DFT results

DFT-LDA predicts that La2BiSb3 (Aem2) (-2% biaxial strain in the (001) plane) (remark: doubtful) has an electronic density of states near the Fermi level (within about 0.4 eV) of 0.416 states/eV per atom.

DFT (PBE) gives MgPbPt₆O₈ (Pm-3, No. 200) (remark: doubtful) an electronic density of states near the Fermi level (within about 0.4 eV) of 0.251 states/eV per atom.

DFT (r2SCAN) gives Li₂MnTa₃O₈ (R3m, No. 160) an electronic density of states near the Fermi level (within about 0.4 eV) of 0.275 states/eV per atom, a spin polarization near the Fermi level of 7.85 % and a largest local magnetic moment (spin contribution) of 4.314 μB.

AM05 gives Ta₂NbN₃ (P-62m, No. 189) (-1.5% biaxial strain in (0001), no Poisson relaxation) an electronic density of states near the Fermi level (within about 0.4 eV) of 0.075 states/eV per atom.

PBE+U gives Ti₂TaNbO₈ (C2/m, No. 12) an electronic density of states near the Fermi level (within about 0.4 eV) of 0.504 states/eV per atom, a spin polarization near the Fermi level of 25.96 % and a largest local magnetic moment (spin contribution) of 0.233 μB.

DFT (PBE) gives Hf₂ZrNbO₈ (Pmm2, No. 25) (uniaxially strained by +0.75% along [100]) (remark: doubtful) an electronic density of states near the Fermi level (within about 0.4 eV) of 0.259 states/eV per atom.

DFT (PBEsol) gives Hf₃V₃Al₆C₁₀ (P-3m1, No. 164) ((0001)-plane biaxial strain: -1.5%) an electronic density of states near the Fermi level (within about 0.4 eV) of 0.231 states/eV per atom, a strain-induced change in total energy of 8.384 meV atom⁻¹ and a ⟨σ∥⟩ (tension positive) of -8.255 GPa.

DFT-LDA gives HfVO₄ (Pmc2₁, No. 26) an electronic density of states near the Fermi level (within about 0.4 eV) of 0.298 states/eV per atom and a largest local magnetic moment (spin contribution) of 0.798 μB.

DFT (PBEsol) predicts that Mo3Sb7 (Im-3m) (+1.5% uniaxial strain along [111]) has an electronic density of states near the Fermi level (within about 0.4 eV) of 0.839 states/eV per atom, a strain-induced change in total energy of 2.566 meV atom⁻¹ and an axial stress under uniaxial loading (tensile positive) of 2.577 GPa.

DFT (PBE) gives Co (Fm-3m) (spins alternating (111) planes) an electronic density of states near the Fermi level (within about 0.4 eV) of 2.051 states/eV per atom and a largest local magnetic moment (spin contribution) of 1.393 μB. Experimentally, Co (cubic close-packed (fcc), nanocrystalline, Fm-3m) has an ordered moment of 1.8 μB (film, 21.6 nm, for Co, 300 K, SQUID magnetometry).

DFT-LDA gives SnSi₇ (P2₁/m, No. 11) (uniaxially strained by -0.8% along [001]) an electronic density of states near the Fermi level (within about 0.4 eV) of 0.121 states/eV per atom, a strain-induced change in total energy of 0.522 meV atom⁻¹ and an axial stress under uniaxial loading (tensile positive) of -1.071 GPa.

TPSS gives InAuSb₂ (P3m1, No. 156) an electronic density of states near the Fermi level (within about 0.4 eV) of 0.500 states/eV per atom.

DFT (PBE) predicts that HfMoTe₄ (Pm, No. 6) (lattice fixed to that of WMoTe₄) has an electronic density of states near the Fermi level (within about 0.4 eV) of 0.393 states/eV per atom.

DFT-LDA predicts that MnPd₂ (Pnma, No. 62) has an electronic density of states near the Fermi level (within about 0.4 eV) of 0.625 states/eV per atom and a largest local magnetic moment (spin contribution) of 3.587 μB. When MnPd2 (Pnma) is measured, the ordered moment is 4 μB (orthorhombic, powder, for Mn, sample with 32 at% Mn, neutron diffraction).

DFT (r2SCAN) gives NiWO4 (Cmmm) (no spin) (remark: doubtful) an electronic density of states near the Fermi level (within about 0.4 eV) of 0.563 states/eV per atom.

DFT (r2SCAN) predicts that WTi₃O₈ (C2/m, No. 12) ((001)-plane biaxial strain: +1%) (remark: doubtful: the average over energy may be far from the value at the Fermi level itself, and can even change the other way) has an electronic density of states near the Fermi level (within about 0.4 eV) of 0.368 states/eV per atom and a spin polarization near the Fermi level of 62.12 %.

TPSS gives In5AlAs6 (Immm) an electronic density of states near the Fermi level (within about 0.4 eV) of 0.414 states/eV per atom.

DFT (PBE) predicts that ZrNb4VN6 (P3m1) has an electronic density of states near the Fermi level (within about 0.4 eV) of 0.536 states/eV per atom.

RPBE predicts that Ti₇TaSiC₃ (Cm, No. 8) (applied [001]–[010] shear of +3%) has an electronic density of states near the Fermi level (within about 0.4 eV) of 0.708 states/eV per atom.

GFN1-xTB (tight binding) predicts that Ge₅C₇ (Cm, No. 8) ((010)-plane biaxial strain: -0.75%) has an electronic density of states near the Fermi level (within about 0.4 eV) of 0.170 states/eV per atom.

DFT (PBE) gives CrTaN2 (P4/mmm) (spins alternating (001) planes) an electronic density of states near the Fermi level (within about 0.4 eV) of 0.508 states/eV per atom, a largest local magnetic moment (spin contribution) of 2.396 μB and an energy relative to the FM-initialized state of 97.25 meV per Cr atom.

DFT (PBE) predicts that CrFeNi₂P₂ (P-62m, No. 189) has an electronic density of states near the Fermi level (within about 0.4 eV) of 0.785 states/eV per atom, a spin polarization near the Fermi level of -19.76 % and a largest local magnetic moment (spin contribution) of 1.750 μB.

WC gives Nb₃WO₈ (C2/m, No. 12) ((001)-plane biaxial strain: -2.25%) an electronic density of states near the Fermi level (within about 0.4 eV) of 0.420 states/eV per atom.

PBE+rVV10L gives CdMnSSe (R3m, No. 160) ((0001)-plane biaxial strain: +2%) an electronic density of states near the Fermi level (within about 0.4 eV) of 0.121 states/eV per atom and a largest local magnetic moment (spin contribution) of 4.227 μB.

MS2 gives CdSn5O6 (P4mm) (on the lattice of MgSn5O6) an electronic density of states near the Fermi level (within about 0.4 eV) of 0.159 states/eV per atom.

rev-vdW-DF2 gives W2MoReS8 (P-6m2) (+3% shear strain between [1-100] and [11-20]) an electronic density of states near the Fermi level (within about 0.4 eV) of 0.300 states/eV per atom, a strain-induced change in total energy of 3.666 meV atom⁻¹ and a τ of 2.162 GPa.

r2SCAN+rVV10 gives TaNbW₂S₈ (P-6m2, No. 187) an electronic density of states near the Fermi level (within about 0.4 eV) of 0.331 states/eV per atom.

DFT (r2SCAN) predicts that TaAl₅ (R-3c, No. 167) (uniaxially strained by +2.25% along [0001]) has an electronic density of states near the Fermi level (within about 0.4 eV) of 0.277 states/eV per atom.

WC predicts that VMoSSeTe₂ (P3m1, No. 156) (1.5 GPa) has an electronic density of states near the Fermi level (within about 0.4 eV) of 0.373 states/eV per atom, a spin polarization near the Fermi level of -21.65 % and a largest local magnetic moment (spin contribution) of 0.637 μB.

DFT (PBE) gives Sr₃ZnFe₂O₆ (P4/mmm, No. 123) an electronic density of states near the Fermi level (within about 0.4 eV) of 0.321 states/eV per atom, a spin polarization near the Fermi level of -63.77 % and a largest local magnetic moment (spin contribution) of 3.111 μB.

DFT (PBE) predicts that Ti₃N₂P₂ (P2₁/m, No. 11) has an electronic density of states near the Fermi level (within about 0.4 eV) of 0.213 states/eV per atom.

DFT (r2SCAN) gives DyRuSi (Pnma, No. 62) an electronic density of states near the Fermi level (within about 0.4 eV) of 0.952 states/eV per atom, a spin polarization near the Fermi level of -37.73 % and a largest local magnetic moment (spin contribution) of 4.986 μB.